Calculated properties

When an In-on-Al substitution (In_Al) in Au4Al [#166] (1-in-7 replacement) is calculated with DFT (PBEsol), the electronic density of states near the Fermi level (within about 0.4 eV) is 0.310 states/eV per atom. When Co2Ni2CuPd3 [Pmm2] is calculated with DFT (PBEsol), the magnetic moment is 0.73 μ_B/atom. When MnFe2Ni [#123] is calculated with DFT (PBE) (remark: doubtful), the magnetic moment is 0.67 μ_B/atom. When the (0001) surface of Pt2Sn3 [P63/mmc] (6.5 Å film) is calculated with DFT (r2SCAN), the work function φ is 3.94 eV. We ran DFT (PBE) on Se substituting for Cl in RbCl [R-3m] (under +1% of biaxial strain in the (111) plane, 1 in 16) and found that its lattice parameter a is 5.713 Å, its c-axis lattice parameter is 6.922 Å, its average nearest-neighbor distance at the 8-coordinate dopant site is 3.551 Å and its change in average atomic volume is 0.946 %. When the (010) surface plane of IrNiSi2 [#26] (t_film = 11.9 Å) is calculated with DFT (LDA), the electronic density of states near the Fermi level (within about 0.2 eV) is 0.343 states/eV per atom. We ran DFT (r2SCAN) on the (001) surface of ThGe2 [Cmcm] (6.0 Å film) and found that its work function φ is 3.55 eV. We ran HSEsol on the (11-20) surface of wurtzite InN [P63mc] (9.0 Å film) and found that its EA is 4.93 eV. In experiments on InN (P63mc), the electron affinity is 5.8 eV (approximate). When the (100) surface plane of ordered Ga0.2Al0.8As [#82] (t_film = 13.5 Å) is calculated with DFT (PBE), the calculated smallest direct gap is 0.626 eV. We ran DFT (r2SCAN) on the (11-20) surface of SnGe2Se2Te [P3m1] (8.3 Å film) and found that its EA is 4.06 eV. We ran DFT (PBE) on ordered Hf0.25Zr0.75O2 [#115] and found that its direction-averaged optical dielectric constant is 5.371. We ran PBE+D3(BJ) on an atomically thin sheet of TaSe2 [#12] (layer number N = 1) and found that its ΔEf is -0.67 eV/atom. We ran DFT (PBEsol) on Hf2GeSiO8 [#12] and found that its me* is 0.38 mₑ. We ran DFT (PBE) on the (11-20) surface plane of InAlPAs [#156] (t_film = 6.2 Å) and found that its γ_surf is 0.57 J/m^2. We ran DFT (PBEsol) on Cs2Mg2BrCl2I3 [#6] and found that its ρ is 3.994 g cm⁻³, its mean nearest-neighbor separation is 2.873 Å, its lattice parameter a is 7.770 Å, its length of lattice vector b is 6.587 Å, its c-axis lattice parameter is 7.772 Å and its angle β between the conventional lattice vectors a and c is 117.9 °. We ran DFT (PBEsol) on a (100) thin film of PdNi5 (slab thickness ca. 8 Å, Miller indices {110} in the underlying cubic lattice, Pt substitution at the outermost Ni positions) and found that its magnetic moment is 0.48 μ_B/atom. We ran HSE06@PBE on the (111) surface plane of C [#227] (14.4 Å layer with hydrogen surface passivation) and found that its VBM depth below vacuum is 4.03 eV. When a neutral W vacancy defect (v_W) (site 2 of 2) in W2MoN3 [#38] (30-atom supercell, elemental reference states) is calculated with DFT (PBEsol), the formation energy E_f is -2.05 eV. When HgZnTe2 [R3m] is calculated with MACE-MPA-0 (machine-learned potential), the volume is 33.3 A^3/atom. We ran DFT (r2SCAN) on SnGeTi2O8 [P3] and found that its ΔEf is -2.39 eV/atom. We ran DFT (PBEsol) on the (110) surface plane of MnFePtCo [#99] (t_film = 4.0 Å) and found that its γ_surf is 2.24 J/m^2. We ran DFT (PBEsol) on a neutral Sb-on-Se antisite (Sb_Se) in a sheet of Sb2SeTe2 (simulation box of 35 atoms) and found that its vertical distance between the top and bottom atoms is 7.615 Å, its mean outward displacement of first-shell atoms from the defect site is -0.076 Å and its greatest distance moved by any host atom is 0.094 Å. When the (010) surface of Sc2InAlN4 [C2/m] (6.4 Å film) is calculated with DFT (PBE), the VBM depth below vacuum is 3.94 eV. When an atomically thin sheet of WSSe [#164] (2-layer slab) is calculated with HSE06@PBE, the calculated energy band gap is 1.58 eV. When WSSe (P3m1) is measured, the optical gap is 1.9 eV (film, 1 layer, 0 K, photoluminescence). When the (100) surface plane of ordered Mg0.8Cd0.2S [#119] (t_film = 8.1 Å) is calculated with DFT (PBEsol), the γ_surf is 0.58 J/m^2. When the (11-20) surface plane of ordered In0.5Ga0.5P [#156] (t_film = 4.0 Å) is calculated with PET-OMAD-S (machine-learned potential), the γ_surf is 0.59 J/m^2. When TiSnO4 [#119] is calculated with PET-MAD-S 1.6 (machine-learned potential), the volume is 12.6 A^3/atom. We ran PBE+D3 on an atomically thin sheet of ordered GaSe0.5S0.5 [#164] (2-layer slab) and found that its VBM depth below vacuum is 5.60 eV. We ran DFT (PBEsol) on the (11-20) surface plane of Cu2GaAl2 [#156] (t_film = 4.1 Å) and found that its work function φ is 4.52 eV. When GdY2N3 [P-3m1] is calculated with SevenNet-l3i5+D3(BJ) (machine-learned potential), the volume is 14.7 A^3/atom. We ran DFT (PBEsol) on the (111) surface of α′-Ag3In [Pm-3m] (7.2 Å film) (remark: doubtful) and found that its electronic density of states near the Fermi level (within about 0.2 eV) is 0.498 states/eV per atom. We ran PBE+D3(BJ) on ordered TiCl1.5Br1.5 [#146] and found that its electronic density of states near the Fermi level (within about 0.2 eV) is 0.708 states/eV per atom, its DOS spin polarization near EF is 99.99 % and its highest spin moment of any atom is 0.771 Bohr magnetons.